First-principles data

| crystal | symmetry | system | method | remark | energy of formation [eV/atom] | lab value |
|---|---|---|---|---|---|---|
| C3Ge2 | R3m | - | r²SCAN | doubtful: it includes the strain energy of another functional's geometry | 0.8 | - |
| L12 Fe3Ni | - | - | vdW-DF | doubtful: it includes the strain energy of another functional's geometry | 0.1 | - |
| Ta3GeO8 | I-42m | - | MACE-MPA-0 (machine-learned potential) | - | -2.5 | - |
| Co3Ni2Si10 | Immm | - | r2SCAN+rVV10 | doubtful: it includes the strain energy of another functional's geometry | -0.4 | - |
| 2H-gallium antimonide | - | - | WC | doubtful: it includes the strain energy of another functional's geometry | -0.1 | GaSb (ZnS type, F-43m): formation enthalpy -41.7 kJ/mol (298 K) |
| In2TeSe | P4/mmm | - | AM05 | doubtful: it includes the strain energy of another functional's geometry | -0.4 | - |
| CoHf2Ni3Si4 | C222 | - | GGA-PBEsol | - | -0.8 | - |
| MnPtS2Se2 | - | two-dimensional (2D) nanosheet | GGA-PBE | - | -0.4 | - |
| HfTiO4 (hafnium titanate) | I4_1/a | - | optB88-vdW | - | -3.7 | HfTiO4 (orthorhombic alpha-PbO2 type, disordered, Pbcn): formation enthalpy -2034 kJ/mol (powder, 298 K, oxide-melt solution calorimetry with tabulated oxide enthalpies) |
| Ge2Si9Sn | Cm | - | PET-OMat-S (machine-learned potential) | - | 0.1 | - |
| zinc blende beryllium sulphide | - | - | PET-MAD-S 1.6+D3(BJ) (machine-learned potential) | - | -1.3 | formation enthalpy -56.1 kcal/mol (sphalerite, powder) |
| AlAsGaSb | R3m | - | GGA-PBE | - | -0.2 | - |
| CoFeTe2 | Imm2 | - | SevenNet-l3i5 (machine-learned potential) | - | 0.0 | - |
| CdCsTe3Y | Cmcm | - | RPBE | doubtful: it includes the strain energy of another functional's geometry | -1.1 | - |
| LuN | Fm-3m | - | GGA-PBE | doubtful: it includes the strain energy of another functional's geometry | -1.9 | formation enthalpy -339 kJ/mol (rock salt) |
| AlIn4P5 | I-4 | - | GGA-PBE | - | -0.3 | - |
| zirconium carbosulfide MAX phase | P6_3/mmc | - | PET-OMat-S (machine-learned potential) | - | -1.4 | - |
| CdHgS3Zn | P3m1 | - | MACE-MPA-0 (machine-learned potential) | - | -0.5 | - |
| Cd2HgNi6Pb3 | P-6m2 | - | PET-OMat-S (machine-learned potential) | - | 0.1 | - |
| Br3CdCl3Ti | - | two-dimensional (2D) nanosheet | GGA-PBEsol | - | -1.3 | - |
| Ba2O6RuZr | Fm-3m | - | LAK | doubtful: it includes the strain energy of another functional's geometry | -2.9 | - |
| Hg4Zn2Se3Te3 | Pm | - | PET-OMAD-S (machine-learned potential) | - | -0.3 | - |
| Mo2TaW3 | Amm2 | - | r²SCAN | - | -0.1 | - |
| wurtzite aluminum antimonide | - | - | PBE+D3 | doubtful: it includes the strain energy of another functional's geometry | -0.2 | AlSb (F-43m): formation enthalpy -50.4 kJ/mol (298 K, tabulated standard enthalpy) |
| pyrite-type PdS2 | Pa-3 | - | SevenNet-0 (machine-learned potential) | - | -0.2 | PdS2 (Pbca): formation enthalpy -81 kJ/mol, or -0.28 eV/atom (298 K, thermochemical tables) |
| MgSSe4Zn4 | R3m | - | GGA-PBEsol | - | -0.8 | - |
| AsEuISr | R3m | - | GGA-PBEsol | - | -1.5 | - |
| PdTeSe | P3m1 | - | LDA | doubtful: it includes the strain energy of another functional's geometry | -0.3 | - |
| N3Sc2Y | Immm | - | LDA | doubtful: it includes the strain energy of another functional's geometry | -2.4 | - |
| C5GePbSi4Sn | Cm | - | GGA-PBEsol | - | 0.4 | - |
| RuSe2 (ruthenium diselenide) | Pa-3 | - | PET-MAD-S 1.6 (machine-learned potential) | - | -0.5 | formation enthalpy -161.5 kJ/mol (pyrite type, 298 K) |
| S5Se3Sn2Ti2 | Pm | - | LDA | doubtful: it includes the strain energy of another functional's geometry | -0.8 | - |